wülfingite (Zn(OH)2) / r2SCAN / calculated band gap 3.43 eV
orthorhombic ScMoSi [Pnma, No. 62] / phonons alone in r2SCAN, at 300 K / r2SCAN electron mean free path at room temperature, including any spin-orbit correction 7.0 nm / r2SCAN electron-phonon resistivity at room temperature, SOC-corrected where applicable 30.96 uOhm cm
CdGa4Sb4S [R3m] / r2SCAN+rVV10 / BTE-calculated LTC along the a axis at room temperature using r2SCAN 14.31 W/(m·K) / lattice thermal conductivity along the b axis at room temperature (BTE, r2SCAN) 14.31 W/(m·K) / c-axis κ_lat at room temperature from first-principles Boltzmann transport (r²SCAN) 9.49 W/(m·K) / phonon mean free path at 50% cumulative lattice thermal conductivity at room temperature (BTE, r2SCAN) 153.9 nm / r2SCAN-BTE orientationally averaged lattice thermal conductivity at room temperature in the isotopically pure limit 12.92 W/(m·K) / fractional four-phonon contribution to the inverse lifetime of heat-carrying phonons at room temperature from Boltzmann transport theory at the r2SCAN level 17.1 %
Ag2SnTeS2 [Cmc21], (100) surface / r2SCAN+rVV10 / surface energy γ 0.31 J m⁻²
Mg2TiIn4 [I4/mmm] / isotropic Eliashberg theory in PBEsol / isotropic Eliashberg T_c 0.0 K
BiAsO4 [I41/a] / r2SCAN / shear modulus G 43 GPa / modulus of elasticity in tension 117 GPa
triclinic Cs4In2S5 [P-1, No. 2] / an optimally tuned hybrid with spin-orbit coupling / calculated band gap 4.25 eV
KTl(CN)4 [I41/a] / r2SCAN+rVV10 / atomic volume 19.7 Å³ per atom [lab value: volume 21.34 Å³/atom (295 K, diffraction)]